DFT results

| Crystal | Symmetry | System | Theory | Average volume per atom [A^3/atom] | experimental value |
|---|---|---|---|---|---|
| Na2CdTiSe4 | Pc | - | r2SCAN+rVV10 | 29.0 | - |
| Rb3Nb8O12 | I4/mmm | - | r²SCAN | 14.9 | - |
| LiSrLaMg3N4 | C2/m | - | r²SCAN | 14.0 | - |
| BaLa9Ge2S8 | Pmma | - | r²SCAN | 27.3 | - |
| TiRh3Al2 | P4/nmm | - | r2SCAN-L | 13.9 | - |
| Fe3PtB | Pm-3m | - | r²SCAN | 11.9 | - |
| BaPbHf2O6 | R3 | - | r²SCAN | 14.4 | - |
| EuZnIn12Se7S7 | P1 | - | r2SCAN+rVV10 | 28.2 | - |
| PtP4F12 | I-43m | - | r2SCAN+rVV10 | 15.2 | - |
| AgTa2F12 | P-1 | - | r2SCAN+rVV10 | 13.9 | volume = 14.84 Å³/atom (diffraction) |
| HgXe35 | P-6m2 | - | rev-vdW-DF2 | 59.5 | - |
| TaRe2C | I4/mmm | - | r²SCAN | 13.2 | - |
| BaMn3Co8Ge3As2 | P4/mmm | - | r²SCAN | 14.0 | - |
| TaCoAs | Pnma | - | r²SCAN | 13.8 | - |
| Mg2Ni2Ta2O9 | P3c1 | - | r2SCAN+U | 10.7 | - |
| Ra3Ge4Se | I4/mcm | - | r2SCANh | 33.9 | - |
| Mg4W3Mo2N10H2 | Cmcm | - | r2SCAN+rVV10 | 9.2 | - |
| Mo4AgB4Sb | C2221 | - | r²SCAN | 13.2 | - |
| AuIn3As2Te2 | P-4m2 | - | r2SCAN+rVV10 | 30.4 | - |
| Ti5S4 | I4/m | - | r²SCAN | 16.4 | - |
| ordered Bi2Se2.5S0.5 | C2/m | - | HSEsol | 29.5 | - |
| Ta6Ni11CuHg2 | P4mm | - | r²SCAN | 13.8 | - |
| HgGa2O4 | Fd-3m | - | r²SCAN | 11.8 | - |
| Ru8In24H | Immm | treated as non-magnetic | r²SCAN | 21.8 | - |